Computed values

Sc2InN3 [P-3m1], (10-10) surface plane, 5.6 Å film
functional: DFT (PBEsol)
electron affinity χ: 3.47 eV

tripotassium phosphide [P6_3/mmc], (0001) surface plane, 15.2 Å film
functional: DFT (PBE)
specific surface energy: 0.21 J/m2

Ti3Sn [Cmcm], (001) surface plane, 7.1 Å film
functional: DFT (PBE)
work function: 4.20 eV

trigonal tellurium [P3_121], (10-11) surface plane, 9.5 Å film
functional: r2SCAN meta-GGA
remark: doubtful: it includes the strain energy of another functional's geometry
specific surface energy: 0.22 J/m2

hexagonal trisodium bismuthide [P6_3/mmc], (0001) surface plane, 4.8 Å film
functional: DFT (PBEsol)
specific surface energy: 0.28 J/m2

SiGe [Pnma], (100) surface, 13.1 Å film, hydrogen-capped
functional: HSE06 hybrid DFT
electron affinity χ: 3.52 eV

V5B2Si [Fmmm], Nb substituting for V (3-fold site), 1 in 20
functional: DFT-LDA
electronic DOS in a window of about ±0.4 eV centered on the Fermi energy: 0.455 states/eV per atom

ordered Sn0.5Si2.5N4 [R-3m], neutral nitrogen vacancy (V_N) (next to 4 Si), 28-atom cell, from the pure elements
functional: r2SCAN meta-GGA
ΔEf: 5.13 eV

CoPtNi [P3m1]
functional: DFT (PBE)
formation energy per atom: 0.00 eV per atom

KCo2SbAs [I4mm], (100) surface plane, 3.8 Å film
functional: SevenNet-0 (machine-learned potential)
specific surface energy: 0.79 J/m2

TiSn3S7Se [Cm]
functional: PBE+D3(BJ)
computed lowest direct band-gap energy E_dir: 0.359 eV

ordered Mg0.5Cd0.5Te [P3m1], neutral cadmium vacancy (V_Cd), 36-atom cell, from the pure elements
functional: DFT-LDA
ΔEf: 2.77 eV

indium(II) sulfide [P6_3/mmc], sheet, 3 layers
functional: HSE06 hybrid DFT
computed lowest direct band-gap energy E_dir: 2.088 eV
measured: bulk InS (β, orthorhombic): smallest direct gap 2.58 eV

WC-type NbN [P-6m2], (11-20) surface, 7.4 Å film
functional: DFT-LDA
work function: 4.33 eV
measured: NbN (phase not stated): work function 3.92 eV

Ge3C [R3m], (11-20) surface plane, 5.5 Å film
functional: DFT (PBE)
⟨dNN⟩: 2.113 Å
geometric slab thickness excluding atomic radii: 4.850 Å
shortest interatomic distance d_min: 1.919 Å

IrO2 [P42/mnm], (110) surface, 16.0 Å film
functional: r2SCAN meta-GGA
work function: 6.02 eV

Mg2CdZnO4 [Cm], (010) surface plane, 5.1 Å film
functional: r2SCAN meta-GGA
ionisation energy: 5.82 eV

ordered Hf0.5Zr0.5C [R-3m], boron replacing carbon (B_C), 1 in 14
functional: DFT (PBE)
electronic DOS in a window of about ±0.4 eV centered on the Fermi energy: 0.176 states/eV per atom

NbSiC2 [P63mc], (10-10) surface, 8.2 Å film
functional: PET-MAD-S 1.6 (machine-learned potential)
specific surface energy: 1.75 J/m2

BaSrZrTiO6 [I-4]
functional: DFT (PBEsol)
formation energy per atom: -3.31 eV per atom

ZrN [P63/mmc], neutral Zr vacancy, under +0.8% of biaxial strain in the (0001) plane, 36-atom cell
functional: LAK
electronic DOS in a window of about ±0.4 eV centered on the Fermi energy: 0.254 states/eV per atom

TaNbAsP [Pc]
functional: DFT (PBEsol)
remark: doubtful: it includes the strain energy of another functional's geometry
formation energy per atom: -0.85 eV per atom

AlSb [P3m1], neutral Al vacancy, under +2.25% of biaxial strain in the (0001) plane, 36-atom cell
functional: r2SCANh
computed largest energy gap near the Fermi level: 0.670 eV
computed occupied-unoccupied gap: 0.382 eV
net spin magnetisation per cell: 3 μB
highest spin moment of any atom: 0.246 μB
measured: undoped AlSb (F-43m): band gap 1.6 eV

Si6Ge3CSn2 [P1], neutral Ge vacancy (next to 1 C), 36-atom cell
functional: DFT (PBEsol)
largest atomic shift in the host crystal: 0.521 Å